Computed values

[r2SCAN] K-Na-Tl compound KNa₂Tl (Fm-3m): net magnetic moment = 0.0 μB per atom
[r2SCAN+U] zinc molybdenum oxide (Zn₂Mo₃O₈) (P3m1): net magnetic moment = 0.0 μB per atom
[r2SCAN] B1 Ca1 Cu1 O4 (Pmma) (remark: the magnetic order is undecided): net magnetic moment = 0.1 μB per atom
[r2SCAN+rVV10] rubidium copper tin chloride (Rb₃Cu₂Sn₂Cl₁₃) (Pmm2): net magnetic moment = 0.0 μB per atom
[r2SCAN] RbCuF4 (Pmmn): net magnetic moment = 0.0 μB per atom
[r2SCAN] Co3Pt (I4/mmm): net magnetic moment = 1.6 μB per atom
[r2SCAN] BaLaMnFeO6 (I-4) (remark: the magnetic order is undecided): net magnetic moment = 0.8 μB per atom
[r2SCAN] barium iron oxide (BaFeO₃) (R3m): net magnetic moment = 0.3 μB per atom [observed: BaFeO3 (cubic perovskite, Pm-3m): saturation moment per atom 0.7 μB (powder, in a saturating field, magnetisation)]
[r2SCAN+U+rVV10] LiNiO2 (P21/c): net magnetic moment = 0.0 μB per atom
[r2SCAN+rVV10] Fr2CsAgAt4 (I-42m): net magnetic moment = 0.0 μB per atom
[r2SCAN+rVV10] Ba-Pt-Zn-Al compound BaPt₃ZnAl₄ (Cmcm): net magnetic moment = 0.0 μB per atom
[r2SCAN] potassium thallium fluoride (KTlF₄) (P-6): net magnetic moment = 0.0 μB per atom